Computed values

formula & symmetry & system & method & result & experiment \\
\hline
cesium cadmium phosphide CsCdP & P$\bar{6}$m2, hexagonal & - & r²SCAN & calculated smallest direct gap 0.699 eV & - \\
MgPbSSe & R3m, rhombohedral & - & DFT-LDA & calculated smallest direct gap 0.971 eV & - \\
CdAg$_2$GeSe$_2$S$_2$ & P1, triclinic & - & LAK & calculated smallest direct gap 1.233 eV & - \\
HfSeH2 & R3m & -1.5% biaxial strain in the (0001) plane & HSE & calculated smallest direct gap 1.278 eV; energy relative to the unstrained cell 5.229 meV/atom; mean in-plane stress, positive in tension -4.824 GPa & - \\
ScBa$_2$SbO$_6$ & Fm$\bar{3}$m, cubic & (001) biaxial strain, ε = +1.5% & r2SCANh+SOC & calculated smallest direct gap 4.992 eV & unstrained ScBa2SbO6 (Fm-3m): band gap 4.2 eV (powder, diffuse reflectance) \\
CuC2N3 & Cmcm & - & HSE06+D3 & calculated smallest direct gap 4.083 eV & - \\
magnesium orthosilicate & P$\bar{3}$m1, trigonal & uniaxial strain ε = -1.2% along [1$\bar{1}$00] & HSE12 & calculated smallest direct gap 7.235 eV & unstrained Mg2SiO4 (Pnma): optical gap 8.4 eV (optical absorption and reflectivity) \\
ScSb$_2$Se$_2$S$_2$Br & C2/m, monoclinic & uniaxial strain ε = -1% along [010] & HSE06+D3(BJ) & calculated smallest direct gap 1.897 eV; energy relative to the unstrained cell 0.634 meV/atom; uniaxial stress, positive in tension -0.884 GPa & - \\
rhombohedral tungsten disulfide & - & - & HSEsol & calculated smallest direct gap 2.320 eV & smallest direct gap 2.06 eV (3R, 77 K, A exciton transition energy, exciton binding not added) \\
lead cadmium selenide PbCd$_4$Se$_5$ & Imm2, orthorhombic & shear strain of +5.4% between the [100] and [010] directions & DFT-LDA & calculated smallest direct gap 1.256 eV & - \\
MgCd4ZnTe6 & P3m1 & - & N12-SX & calculated smallest direct gap 1.706 eV & - \\
Ga$_4$P$_2$AsSb & I$\bar{4}$2m, tetragonal & - & DFT-LDA & calculated smallest direct gap 0.641 eV & - \\
potassium scandium selenide KScSe$_2$ & P$\bar{3}$m1, trigonal & - & QSGW & calculated smallest direct gap 3.721 eV & - \\
CZTS & I$\bar{4}$2m, tetragonal & uniaxial strain ε = +3% along [100] & HSE & calculated smallest direct gap 1.077 eV & - \\
cesium chloride CsCl$_3$ & R$\bar{3}$m, rhombohedral & - & DD-r2SCANH & calculated smallest direct gap 6.636 eV & - \\
ZnSiN2 & P3m1 & - & HSE & calculated smallest direct gap 2.076 eV & - \\